Calculated properties

| compound | space group | case | functional | remark | mean electron mass [m_e] | experimental value |
|---|---|---|---|---|---|---|
| Hf2ZrSiO8 | Cmmm | on the lattice of Hf2ZrTiO8 | GGA-PBEsol | - | 0.90 | - |
| ordered W0.5Mo0.5S2 | R3m | +2.25% biaxial strain in the (0001) plane | r²SCAN | - | 0.60 | - |
| Si8CGe7 | C2 | -0.75% biaxial strain in the (001) plane | GGA-PBEsol | doubtful: the gap is so narrow that the bands may be inverted | 0.27 | - |
| ordered HfGe0.5Si0.5O4 | Cmm2 | - | GGA-PBEsol | - | 0.59 | - |
| NaLiB2O4 | I-4 | -3.6% uniaxial strain along [110], other dimensions held | PBE+D3(BJ) | doubtful: the cell isn't fully relaxed | 0.67 | - |
| rocksalt silver chloride | Fm-3m | +1.5% uniaxial strain along [110], other dimensions held | GFN1-xTB (tight binding) | - | 0.76 | unstrained AgCl (Fm-3m): electron mass 0.302 m_e |
| PbCdTe2 | P3m1 | - | r2SCAN+rVV10 | - | 0.33 | - |
| ordered W0.25Mo0.75S2 | - | two-dimensional structure, +1.5% uniaxial strain along a shortest lattice vector | GFN1-xTB (tight binding) | - | 0.51 | - |